In the lab, Ga4PAs3 (alloy, F-43m) shows a band gap of 1.72 eV (film, photoluminescence). According to PBEsol0, Ga₄PAs₃ (Amm2, #38) has a computed energy gap of 1.73 eV.